SrZrNb2O8 (space group C2)
functional: PBE
cell volume per atom: 12.7 Å³/atom

NiSnAs2 (nickel tin arsenide) (space group R3m)
functional: PET-OMat-S (machine-learned potential)
cell volume per atom: 23.4 Å³/atom

Hf3TiO8 (space group Immm)
functional: CHGNet 0.3.0 (machine-learned potential)
cell volume per atom: 12.2 Å³/atom

HgGeSe2 (space group Pmn21)
functional: PET-OMAD-S (machine-learned potential)
cell volume per atom: 23.8 Å³/atom

BaCO3 (space group C2/m)
functional: MACE-MPA-0 (machine-learned potential)
cell volume per atom: 16.5 Å³/atom
experiment: BaCO3 (Pnma): volume 15.19 Å³/atom (diffraction)

diamond cubic Si (space group Fd-3m)
functional: PBEsol
cell volume per atom: 20.1 Å³/atom
experiment: volume 20.02 Å³/atom (diffraction)

RuZnB4 (ruthenium zinc boride) (space group Pmm2)
functional: PBE
cell volume per atom: 9.2 Å³/atom

Ga4P2AsSb (space group Cm)
functional: PET-OMat-S (machine-learned potential)
cell volume per atom: 23.7 Å³/atom